DFT results

At the PBE+D3(BJ) level, a sheet of PtNiSe2 (two layers, turned 180°, Se over Se) shows a unit-cell parameter a of 3.681 Å, a mean nearest-neighbor separation of 2.376 Å, a height difference Δz between the highest and lowest atoms of 9.926 Å and an interlayer separation d (center to center) of 6.308 Å.

At the BLYP level, ZrVRe (Imma) shows an average DOS within approximately ±0.4 eV of the Fermi level of 0.747 states/eV per atom.

According to rev-vdW-DF2, Be₄IBr₆Cl (Pm) (superlattice with 2/2 periodicity) has a theoretical energy gap of 4.8 eV.

According to HSE06@PBE, a nanosheet of In₂SeS (remark: doubtful) has an ionization energy of 6.8 eV.

According to r2SCAN+rVV10, TaNbW2Mo2 (Amm2) (1 + 1 superlattice) has an average DOS within approximately ±0.4 eV of the Fermi level of 0.466 states/eV per atom.

According to PBE+D3(BJ), a nanosheet of NbNBr (remark: doubtful) has a workfunction of 4.8 eV.

According to r2SCAN+rVV10, a nanosheet of MoTe₂ (bilayer, one layer rotated by 180°, Te at the hollow site) has an electron affinity (EA) of 3.9 eV.

According to PET-OMAD-S (machine-learned potential), TiMo₂RuC₂ (Imm2) has a bulk modulus B of 229 GPa.

At the PET-OMat-S (machine-learned potential) level, MoWN₂ (P3m1) (superlattice with 2/2 periodicity) shows a bulk modulus B of 368 GPa.

At the rSCAN level, SnGe₃ (Pmn2₁) (remark: doubtful: it includes the strain energy of another functional's geometry) shows an E_form of 0.1 eV/atom.

At the PBE+D3(BJ) level, a sheet of SnZnSe2 (two layers, turned 180°, Se over Se) shows a unit-cell parameter a of 3.991 Å, a mean nearest-neighbor separation of 2.562 Å, a height difference Δz between the highest and lowest atoms of 13.42 Å and an interlayer separation d (center to center) of 8.525 Å.

At the rev-vdW-DF2 level, a nanosheet of Cr₂Se₂Te (bilayer, 180° twist, Te on top of Cr) (remark: doubtful) shows a workfunction of 5.4 eV.

According to DFT (PBE), Al₃Au (I4/mmm) (remark: doubtful: it includes the strain energy of another functional's geometry) has an E_form of -0.1 eV/atom.

According to rev-vdW-DF2, MnSSe (P2/m) has an E_form of -0.6 eV/atom.

According to DFT (r2SCAN), wurtzite MgSe (P63mc) has an electron band mass of 0.22 m_e.

At the DFT (PBEsol) level, CoPdNi₂ (P2/m) shows a net magnetic moment μ of 0.9 μB per atom.

At the DFT (r2SCAN) level, CsSnBr₂Cl (P4/mmm) shows a hole conductivity effective mass (directional harmonic mean) of 0.073 m_e.

At the GFN1-xTB (tight binding) level, GeSi₂ (I4₁/amd) shows a bulk modulus B of 78 GPa.

At the PET-MAD-S 1.6 (machine-learned potential) level, ZnCdS₂ (Pmmn) (superlattice with 2/2 periodicity) shows an atomic volume of 18 Å³ per atom.

According to MACE-MPA-0 (machine-learned potential), AlGaB4N6 (Pm) (1 + 1 superlattice) has a bulk modulus B of 279 GPa.

According to DFT (PBEsol), PtIrCo (P3m1) (remark: not the ground state) has a theoretical energy gap of 0.0 eV.

According to DFT (r2SCAN), LiBiSn₂O₆ (R3) has a hole conductivity effective mass (directional harmonic mean) of 1.698 m_e.

According to DFT (LDA), Zn4TeSeS2 (Cm) (1 + 1 superlattice) has an E_form of -0.7 eV/atom.

At the DFT (PBE) level, B₄N₂AsP (R3m) (superlattice with 1/1 periodicity) shows an average DOS within approximately ±0.4 eV of the Fermi level of 0.055 states/eV per atom.

At the PET-OMAD-S (machine-learned potential) level, AgAlSeS (P4̄) (superlattice with 2/2 periodicity) shows an atomic volume of 22 Å³ per atom.

According to MACE-MPA-0 (machine-learned potential), Ni₂Pt₂GeSi₃ (Pm) (superlattice with 2/2 periodicity) has an E_form of -0.5 eV/atom.

According to DFT (LDA), rock-salt ZrN (Fm3̄m) has an atomic volume of 12 Å³ per atom. In experiments on ZrN (Fm-3m), the volume is 11.99 Å³/atom (diffraction).

According to PET-OMat-S (machine-learned potential), Ir2Ni2GeSi3 (Pm) has an atomic volume of 14 Å³ per atom.

At the MACE-MPA-0 (machine-learned potential) level, CuNbO₃ (R3̄c) shows an E_form of -1.9 eV/atom.

According to PBEsol+D3, a nanosheet of BiInSeTe₂ (parallel bilayer, Te-on-In stacking) (remark: doubtful) has an ionization energy of 5.5 eV.

According to DFT (PBE), RbLaHfZrO₆ (Cm) (superlattice with 1/1 periodicity) has a mean nearest-neighbour (NN) distance of zirconium for a coordination number of 6 of 2.106 Å and a mean nearest-neighbour (NN) distance of hafnium for a coordination number of 6 of 2.092 Å.

According to SCAN, PtPdSi₂ (Pmc2₁) (remark: doubtful: it includes the strain energy of another functional's geometry) has an E_form of -0.7 eV/atom.